Computed values

In experiments on BaCuBi (P63/mmc), a = 4.726, c = 9.438 Å (diffraction). According to r²SCAN, hexagonal BaCuBi (P63/mmc) has a unit cell dimension a of 4.720 Å, a cell parameter along the c axis of 9.604 Å, a mass density of 7.346 g/cm3, an average nearest-neighbor distance of 3.027 Å and an average bond length from Bi to its 3 closest atoms of 2.725 Å.
In experiments on InAs (sphalerite, F-43m), the density is 5.66 g/cm³. According to r²SCAN, rock-salt indium(III) arsenide (Fm-3m) has a mass density of 6.854 g/cm3, an average nearest-neighbor distance of 2.843 Å, a unit cell dimension a of 5.686 Å and an average bond length from As to its 6 closest atoms of 2.843 Å.